{"compound": "LiNi₂Sn", "space_group": "Fm-3m", "method": "PET-OMAD-S (machine-learned potential)", "volume [Å³ per atom]": 12.9, "measured": "volume 13.25 Å³/atom (diffraction)"}
{"compound": "BAl₃As₄", "space_group": "Amm2", "system": "Amm2-ordered", "method": "PBEsol", "volume [Å³ per atom]": 20.5}